Calculated properties

Zr3C2N [P-31m], (10-10)-oriented surface, thickness t = 4.9 Å by DFT-r2SCAN → density of states within about 0.2 eV of the Fermi level 0.504 states/eV per atom
CdCl2 [R-3m] by PBE+D3(BJ) → computed band gap 3.5 eV [experiment: band gap = 6.4 eV (single crystal, near-normal-incidence reflectance)]
In2Al8P5Sb5 [Cm] by DFT-r2SCAN → volume 26 Å³/atom
cubic CoSe2, (001)-oriented surface, thickness t = 5.8 Å by DFT-r2SCAN → electron affinity 4.7 eV